{"compound": "Na2PdF6", "space_group": "Fm-3m", "method": "SevenNet-0+D3(BJ) (machine-learned potential)", "remark": "without LO-TO splitting", "highest Γ-point phonon frequency [cm-1]": 603}
{"compound": "InGa2AlO6", "space_group": "R3", "method": "LDA", "CBM effective mass [m₀]": 0.24}
{"compound": "BaLaNi3O7", "space_group": "Cm", "method": "r2SCAN", "net magnetic moment μ [μ_B/atom]": 0.00}
{"compound": "SnSiO4", "space_group": "P-421m", "method": "SevenNet-l3i5 (machine-learned potential)", "C44 [GPa]": 117.5, "Poisson's ratio (Voigt–Reuss–Hill average)": 0.257, "longitudinal acoustic velocity (polycrystalline average) [km s⁻¹]": 8.059, "shear sound speed (polycrystalline) [km s⁻¹]": 4.610, "Debye temperature from elastic wave velocities [K]": 703.7}
{"compound": "Al2PAs", "space_group": "R3m", "method": "SevenNet-l3i5 (machine-learned potential)", "K_0 [GPa]": 77}
{"compound": "TiO2-II", "space_group": "Pbcn", "observed": "TiO2 (anatase, I41/amd): hole mass 0.8 m_e", "method": "PBEsol", "directionally averaged hole effective mass (harmonic mean) [m₀]": 1.480}
{"compound": "SnGe3SSe2Te", "space_group": "Pmm2", "method": "PET-OMat-S (machine-learned potential)", "lowest zone-centre optic mode frequency (negative when imaginary) [cm-1]": -130.7}
{"compound": "Tl5RbCl5Br", "space_group": "Pmmm", "system": "-0.8% biaxial strain in the (001) plane", "method": "PBE", "longest center-to-vertex distance in the Rb coordination polyhedron [Å]": 3.347, "perpendicular strain ε_⊥ along the (001) normal [%]": 0.772}
{"compound": "ScZnInO4", "space_group": "R3m", "method": "PBEsol", "C13 [GPa]": 95.66, "C33 [GPa]": 227.2, "C44 [GPa]": 52.19, "Poisson's ratio (Voigt–Reuss–Hill average)": 0.346, "longitudinal acoustic velocity (polycrystalline average) [km s⁻¹]": 6.463, "shear sound speed (polycrystalline) [km s⁻¹]": 3.136}
{"compound": "TbTe2", "space_group": "P4/nmm", "system": "+1.5% biaxial strain in the (001) plane", "method": "SevenNet-0 (machine-learned potential)", "E_strain [meV/atom]": 2.732, "mean in-plane stress σ_∥ (positive = tensile) [GPa]": 1.043}
{"compound": "In5BN6", "space_group": "P31m", "method": "PBEsol", "remark": "doubtful: the gap is so narrow that the bands may be crossed or inverted", "computed bandgap energy [eV]": 0.11}
{"compound": "KFe2F6", "space_group": "C2/c", "method": "PBE+U", "a-axis lattice constant [Å]": 10.46, "cell parameter along the b axis [Å]": 10.64, "unit-cell parameter c [Å]": 7.228, "conventional-cell β [deg]": 133.6}
{"compound": "MgZn2S3", "space_group": "Cc", "system": "applied [001]–[010] shear of +3.6%", "method": "PBEsol", "computed bandgap energy [eV]": 2.36}
{"compound": "CsRbPbBrI5", "space_group": "Imm2", "method": "PBE+D3(BJ)", "remark": "doubtful", "DOS within ~0.2 eV of E_F [states/eV per atom]": 0.340}
{"compound": "K4Li2AsP", "space_group": "Amm2", "system": "+1.5% (001) biaxial strain", "method": "PET-OMAD-S+D3(BJ) (machine-learned potential)", "E_strain [meV/atom]": 1.668, "mean in-plane stress σ_∥ (positive = tensile) [GPa]": 0.626}
{"compound": "CdI2-type NiTe2", "method": "PBE+D3(BJ)", "remark": "without LO-TO splitting", "highest Γ-point phonon frequency [cm-1]": 222}
{"compound": "pyrochlore Hg2Nb2O7", "system": "-0.5% (001) biaxial strain", "method": "MACE-MPA-0 (machine-learned potential)", "E_strain [meV/atom]": 0.439, "mean in-plane stress σ_∥ (positive = tensile) [GPa]": -1.038}
{"compound": "CuFeV2O7", "space_group": "C2", "system": "+2.4% (010) biaxial strain", "method": "SevenNet-l3i5 (machine-learned potential)", "E_strain [meV/atom]": 5.422, "mean in-plane stress σ_∥ (positive = tensile) [GPa]": 2.918}
{"compound": "ThCd2", "space_group": "P6/mmm", "method": "MACE-MPA-0 (machine-learned potential)", "volume per atom [Å^3/atom]": 25.7}
{"compound": "cubic perovskite SrTiO3", "system": "+3% (001) biaxial strain", "method": "PBEsol", "E_strain [meV/atom]": 22.91, "mean in-plane stress σ_∥ (positive = tensile) [GPa]": 10.02}
{"compound": "LuNbO4", "space_group": "P-4m2", "system": "under 4 GPa", "method": "r2SCAN", "computed minimum direct band gap [eV]": 2.355}
{"compound": "vacancy-ordered double perovskite Cs2TiCl6", "system": "under 6 GPa", "method": "r2SCAN", "remark": "doubtful", "directionally averaged hole effective mass (harmonic mean) [m₀]": 1.491}
{"compound": "t-Te", "observed": "C44 31.2 GPa (trigonal, single crystal), Poisson's ratio 0.33 (hexagonal), longitudinal speed of sound 2610 m/s (hexagonal, 293 K), transverse speed of sound 1.41 km/s (polycrystal, 98% dense, ultrasonic pulse-echo), Debye temperature 153 K (trigonal)", "method": "PBEsol", "remark": "doubtful", "C44 [GPa]": 45.70, "Poisson's ratio (Voigt–Reuss–Hill average)": 0.237, "longitudinal acoustic velocity (polycrystalline average) [km s⁻¹]": 3.202, "shear sound speed (polycrystalline) [km s⁻¹]": 1.881, "Debye temperature from elastic wave velocities [K]": 195.4}
{"compound": "VMn2", "space_group": "P6_3/mmc", "method": "PBEsol", "density [g/cm3]": 7.815, "mean distance to the closest neighbouring atom [Å]": 2.378, "a-axis lattice constant [Å]": 4.595, "unit-cell parameter c [Å]": 7.476, "⟨d_NN⟩ (V site, 16-fold coordination) [Å]": 2.716}
{"compound": "TaRuRhCo", "space_group": "Pmmm", "method": "PBEsol", "formation energy per atom [eV per atom]": -0.34}
{"compound": "Ir2GaAs", "space_group": "P-6m2", "method": "r2SCAN", "remark": "doubtful: it includes the strain energy of another functional's geometry", "formation energy per atom [eV per atom]": -0.26}
{"compound": "cubic LuH2", "observed": "band gap 0 eV (a metal, no gap)", "method": "TPSS", "computed bandgap energy [eV]": 0.00}
{"compound": "B2NP", "space_group": "R3m", "method": "LDA (VWN)", "remark": "doubtful: the gap is so narrow that the bands may be inverted", "CBM effective mass [m₀]": 0.40}
{"compound": "CuPt-ordered GaAlAs2", "space_group": "R3m", "method": "SevenNet-0 (machine-learned potential)", "lowest zone-centre optic mode frequency (negative when imaginary) [cm-1]": 75.65}
{"compound": "Pt2GeSi", "space_group": "Pmn2_1", "system": "under 20 GPa", "method": "PBE", "DOS within ~0.2 eV of E_F [states/eV per atom]": 0.222}
{"compound": "TaSbO5", "space_group": "Cmcm", "method": "PET-OMat-S (machine-learned potential)", "G_VRH [GPa]": 41.31, "Hill-averaged Young's modulus [GPa]": 109.2}
{"compound": "WMoIrCu", "space_group": "Pmm2", "method": "PBE", "DOS within ~0.2 eV of E_F [states/eV per atom]": 0.662, "mean Fermi velocity ⟨v_F⟩ [10⁵ m/s]": 4.119}